Calculated properties

[HSE06] CaTiO3 (R-3), neutral O interstitial, 40-atom cell, from the pure elements: ΔE_f = 1.35 eV
[r2SCAN] In4Al2PAs5 (P3m1), neutral As vacancy (site 2 of 5), 36-atom cell: max. atomic spin moment m_s = 0.075 Bohr magnetons
[PET-MAD-S 1.6 (machine-learned potential)] NbIrB3 (Cmcm), (0 0 1) facet, 9.5 Å thick film: surface energy σ = 2.44 J/m^2
[HISS] BaBi3 (Pm-3m): calculated band gap E_g = 0.00 eV
[r2SCAN+SOC] IrCuB (Fdd2), (0 1 0) facet, 9.9 Å thick film: electronic DOS in a window of about ±0.2 eV centered on the Fermi energy = 0.287 states/eV per atom
[WC] Sr2Ni4GeSi (P-3m1), (10-10) facet, 10.5 Å thick film: work function φ = 2.75 eV
[PBEsol] TiPd4 (I4/m), (1 1 0) facet, 8.7 Å thick film: electronic DOS in a window of about ±0.2 eV centered on the Fermi energy = 0.751 states/eV per atom
[rMS-RPBEl] RuAgSn4 (Fmmm): electronic DOS in a window of about ±0.4 eV centered on the Fermi energy = 0.373 states/eV per atom
[WC] ScSeS (P2_1), (1 0 0) facet, 7.4 Å thick film (remark: doubtful: the cells may differ in a second way, such as a distortion that only some of them made, so their differences needn't come from the stated change): electron affinity (EA) = 3.71 eV
[SevenNet-l3i5 (machine-learned potential)] LaNi3Si2 (P6_3/mmc), (10-10) facet, 10.2 Å thick film: surface energy σ = 1.51 J/m^2
[HSE06] rock-salt BaTe (Fm-3m): cell length a = 7.045 Å, ρ_calc = 5.034 g/cm³, mean nearest-neighbor separation = 3.522 Å, average distance d_avg from Ba to the 6 nearest atoms = 3.522 Å [lab value: a = 6.99 Å (powder, X-ray diffraction), density = 5.13 g/cm³ (298 K)]
[HSE06] In2GaTe2Se (Imm2): calculated band gap E_g = 0.00 eV
[PBEsol] ScRu2CoGa4 (R-3m), substitutional Fe impurity at the Co site, 1 out of 4: substitutional energy = 0.45 eV
[PBEsol] Cd2In2O5 (R3m), (11-20) facet, 3.5 Å thick film: VBM depth below vacuum = 5.93 eV
[r2SCAN] RbScGaF7 (Amm2): cell volume per atom = 13.5 Å3/atom
[rVV10] NiSe (R-3m), nanosheet, 1-layer: work function φ = 4.83 eV
[r2SCAN] SrCuNiP2 (I-4m2), substitutional Zn impurity at the Ni site, 1 out of 5: cell length a = 4.071 Å, c-axis length = 9.755 Å, avg. dopant–NN distance (4 neighbors) = 2.457 Å, ΔV_atom/V_atom = 2.143 %
[HSE06] ZrCu7Al5 (C2): electronic DOS in a window of about ±0.4 eV centered on the Fermi energy = 0.221 states/eV per atom
[LDA] GeSi6C (Amm2): electronic DOS in a window of about ±0.4 eV centered on the Fermi energy = 0.114 states/eV per atom
[OFR2] TaW3S2Se6 (Pm), neutral W-on-Se antisite defect (site 5 of 6), 24 atoms per supercell: electronic DOS in a window of about ±0.4 eV centered on the Fermi energy = 0.420 states/eV per atom
[r2SCAN] HfPdNiAl (P-6m2), neutral Ni-on-Pd antisite defect, 32 atoms per supercell: average outward displacement of the defect's nearest neighbors = -0.051 Å, largest displacement of a host atom = 0.074 Å
[PBEsol] SrCaGe2N2 (P2_1/m): electronic DOS in a window of about ±0.4 eV centered on the Fermi energy = 0.186 states/eV per atom
[HSE06] CaLa2Se4 (P2/m), neutral Ca-on-La antisite defect (site 1 of 2), 28 atoms per supercell (remark: doubtful: the moment doesn't fit the electron count, so bands are partly filled on this k-mesh): calculated largest spacing between adjacent energy levels near the Fermi level = 1.852 eV, calculated energy separation between the highest filled and lowest empty states = 0.000 eV, total spin magnetic moment of the cell = 0.500 Bohr magnetons, max. atomic spin moment m_s = 0.139 Bohr magnetons
[r2SCAN] BiSb3Te6 (P2_1/m) (remark: doubtful: it includes the strain energy of another functional's geometry): ΔE_f = -0.12 eV/atom